Computed values

Compound	Symmetry	System	measured	Functional	Remark	Result
tetragonal BST50	P4mm	Zr_Ti defect (6-fold site), 1 out of 6	BaSrTi2O6 (alloy, Pm-3m): band gap = 3.46 eV (film, optical absorption edge)	PBE0	-	calculated widest gap near the Fermi level 4.102 eV; calculated gap between filled and empty levels 4.102 eV
magnesium metagermanate ilmenite	-	neutral Vac_O defect, 40-atom cell, chemical potentials of the pure elements	-	PW91	doubtful: it includes the strain energy of another functional's geometry	defect formation energy 4.8 eV
monoclinic InSc3N4	C2/m	Al_In defect, 1 out of 6	-	WC	doubtful: it includes the strain energy of another functional's geometry	substitution energy -2.6 eV
delafossite YCuO2(11-20) surface	R-3m	5.3 Å slab	-	PBEsol	-	electron affinity 1.9 eV
monoclinic CoMo2S4(001) surface	C2/m	10.8 Å slab	-	PET-OMat-S (machine-learned potential)	-	surface energy 1.6 J/m2
monoclinic Sn3Ge	C2/c	-	-	PBEsol	-	energy of formation 0.0 eV/atom
hexagonal NbTaC2	P-6m2	-	-	PBEsol	-	lattice constant a 3.026 Å; lattice constant c 5.721 Å; density 10.91 g/cm³; mean distance to the nearest neighbour 2.256 Å; shortest distance between two atoms 2.254 Å
trigonal germanium	P-3m1	In_Ge defect, 1 out of 36	-	PBEsol	-	substitution energy 0.6 eV
trigonal SnCd2S3	P-3m1	neutral Vac_S defect (next to 3 Cd and 3 Sn), calculated in a cell of 24 atoms	-	BLYP	-	calculated gap between filled and empty levels 0.000 eV
WMoN	I-4m2	(100) surface, 6.3 Å film	-	PBEsol	-	surface energy 2.3 J/m2
monoclinic zinc tungstate	-	neutral F_i defect, 24-atom cell, chemical potentials of the pure elements	-	PBE	doubtful: it includes the strain energy of another functional's geometry	defect formation energy 1.1 eV
orthorhombic Sn6SiGeO16	Pmmm	-	-	LDA	-	volume 11 Å³/atom
CdZnSe2	R3m	neutral Cd-on-Zn antisite, under +2% of biaxial strain in the (0001) plane ({111} on the underlying cubic axes), 28-atom cell	undoped CdZnSe2 (alloy, F-43m): band gap = 2.1 eV (experimental value quoted from Adachi's 2009 compilation)	PBEsol	-	calculated widest gap near the Fermi level 0.649 eV; calculated gap between filled and empty levels 0.649 eV
orthorhombic WTi3C2	Ima2	neutral Vac_Ti defect (site 2 of 2), 24-atom cell, chemical potentials of the pure elements	-	PET-OMat-S (machine-learned potential)	-	defect formation energy 4.2 eV
monoclinic Sn2Pb4S4TeSe	C2	-	-	PBE	doubtful: the cell and its end members may not have kept one structure	energy of mixing from Pb2SnS2Se and Pb2SnS2Te in the Imm2 structure 1.046 meV/atom
GeSe2	P-3m1	sheet, 1 layer	-	optB86b-vdW	-	cleavage energy 0.4 J/m2